DFT results

Q: What does DFT (r2SCAN) give for IrO2 in P42/mnm (remark: doubtful)?
A: The lattice parameter a is 4.488 angstrom.
As measured, it has a = 4.498, c = 3.154 Å (tetragonal).

Q: What does hybrid DFT (HSE06) give for lead incorporated on the tin sublattice in CaSnP₂O₈ in #12 (1 in 4)?
A: The lattice parameter a is 8.090 angstrom, the cell length b is 5.291 angstrom, the cell length c is 7.251 angstrom, the average distance from the dopant site to its 6 nearest neighbors is 2.136 angstrom and the relative change in volume per atom is 1.057 %.

Q: What does DFT (r2SCAN) give for Sr₂GaNbO₆ in #87?
A: The lattice parameter a is 5.570 angstrom, the cell length c is 7.937 angstrom, the crystal density is 5.852 g/cm³, the mean nearest-neighbour distance is 2.114 angstrom and the smallest interatomic separation is 1.980 angstrom.
In the lab, Sr2GaNbO6 (I4/m) shows a = 5.575 Å (X-ray powder diffraction).

Q: What does DFT (r2SCAN) give for CaPtGa in #187?
A: The lattice parameter a is 4.281 angstrom and the cell length c is 4.072 angstrom.